Computed values

Formula, Space group, Method, V/N [A^3/atom], expt.
Ga2ScAl3N4P2, Cm, DFT (PBEsol), 14, -
AgInSn, F-43m, PET-MAD-S 1.6 (machine-learned potential), 25, -
InS2, C2/m, r2SCAN+D3(BJ), 23, -
Ti3Co2IrRh3Al3, Imm2, r2SCAN meta-GGA, 13, -
Hg2Mg3SSe4, Cm, r2SCAN meta-GGA, 27, -
marcasite-type RuP2, Pnnm, MACE-MPA-0 (machine-learned potential), 15, volume = 14.42 Å³/atom (diffraction)
TaNi6Al, P4/mmm, r2SCAN meta-GGA, 11, -
cobalt digermanide, C2/m, r2SCAN+rVV10, 14, -
hafnium triselenide, P21/m, rVV10, 24, -
Cu2HgSnSeTe3, Cm, DFT (PBEsol), 28, -
PdNi4, C2/m, DFT (PBEsol), 11, -
Cd4Te2SSe, Cm, Stillinger-Weber (force field), 30, -
Co2Ga3Sn, Fmm2, BEEF-vdW, 16, -
La4Zn3Ga, R-3m, PET-OMat-S (machine-learned potential), 27, -
AlTaSe2S2, P-1, rev-vdW-DF2, 22, -
MgPd5Ga2, Fmmm, PET-OMat-S (machine-learned potential), 15, -
CrPt5, Cm, PET-OMat-S (machine-learned potential), 15, -
Ba4Te3SeS4, Cm, r2SCAN+D3(BJ), 33, -
AuAg2In, I-4m2, PET-OMat-S (machine-learned potential), 19, -
InNiO3, Pnma, r2SCAN+rVV10, 10, -
Ag2CuSn, Pmmn, PET-OMat-S (machine-learned potential), 18, -
Pd5Ag2Cu2Sn3, Imm2, PET-MAD-S 1.6 (machine-learned potential), 16, -
InGa3AsSb3, Cm, PET-MAD-S 1.6 (machine-learned potential), 29, -
CaIr2O6, P-31m, MACE-MPA-0 (machine-learned potential), 14, -